DFT results

cubic Mn₄Ni₇Ge₆ in #229; r²SCAN; volume: 13.2 A^3/atom
hexagonal CoNiSi in #194; r²SCAN; volume: 10.7 A^3/atom
monoclinic ordered IrGe₀.₅Si₀.₅ in #4; r²SCAN; volume: 13.9 A^3/atom
tetragonal ordered Ga₀.₅Al₀.₅ in #129; r²SCAN; volume: 16.7 A^3/atom
triclinic Cd₇GaSi₇BAs₁₂P₄ in #1; B3LYP; volume: 23.4 A^3/atom
cubic CsAu in #221; r2SCAN+rVV10; volume: 36.8 A^3/atom [measured: volume = 38.60 Å³/atom (293 K, diffraction)]
rhombohedral Sr₂PdSe in #166; r²SCAN; volume: 30.4 A^3/atom
tetragonal Cs₂Rh₂Cu₄As₅ in #139; r²SCAN; volume: 22.0 A^3/atom
tetragonal Sr₄ThO₂(O₂)₄ in #87; r²SCAN; volume: 14.1 A^3/atom
monoclinic NiZr₂Te₄ in #6; r²SCAN; volume: 29.5 A^3/atom
GdScO3 in Pnma; r²SCAN; volume: 12.5 A^3/atom [measured: volume = 12.47 Å³/atom (diffraction)]
orthorhombic NH₄RbAg₂Cd₂I₈ in #16; r2SCAN+rVV10; volume: 30.5 A^3/atom
NdTa26C27 in Fm-3m; r²SCAN; volume: 11.3 A^3/atom
monoclinic FeNi₆Pt₂ in #12; r²SCAN; volume: 11.9 A^3/atom
cubic ZrS₂ in #227; r2SCAN+rVV10; volume: 23.4 A^3/atom
monoclinic Ca₃CdO₄ in #12; r²SCAN; volume: 13.5 A^3/atom
hexagonal LiHfW₃S₈ in #194; r²SCAN; volume: 18.6 A^3/atom
zincblende MnTe; r2SCAN+rVV10; volume: 30.9 A^3/atom [measured: MnTe (P63/mmc): volume = 26.62 Å³/atom (diffraction)]
hexagonal LuIrIn in #189; r²SCAN; volume: 20.4 A^3/atom
rhombohedral Sc₂Ta₃Hg₂C₄ in #166; r²SCAN; volume: 14.2 A^3/atom
tetragonal Ba₈O(O₂)₇ in #107; HSEsol; volume: 16.5 A^3/atom
rhombohedral ordered SrTe₀.₄S₀.₆ in #166; r2SCAN+rVV10; volume: 30.9 A^3/atom
epsilon-Cu₃Sb in #59; r²SCAN; volume: 14.6 A^3/atom
monoclinic Cu₂Cd₅InS₈ in #6; r²SCAN; volume: 23.2 A^3/atom
tetragonal Ta₂BeSi₂ in #127; r²SCAN; volume: 14.3 A^3/atom
Mg3SiO in P4/mbm; r2SCAN+rVV10; volume: 14.6 A^3/atom
orthorhombic Pb₂MgSe₃ in #62; r2SCAN+rVV10; volume: 27.8 A^3/atom
trigonal Ti₈Al₄CN₃ in #164; r²SCAN; volume: 13.2 A^3/atom
CoNiSb2 in P-3m1; r²SCAN; volume: 16.8 A^3/atom
rhombohedral Np₁₆Zr₁₆C₃₁ in #160, no spin; r²SCAN; volume: 13.8 A^3/atom
trigonal La₈Rh₇ in #164; r²SCAN; volume: 26.4 A^3/atom
orthorhombic Cs₂Sr₃Ti₄O₁₁F₂ in #38; r2SCAN+rVV10; volume: 13.6 A^3/atom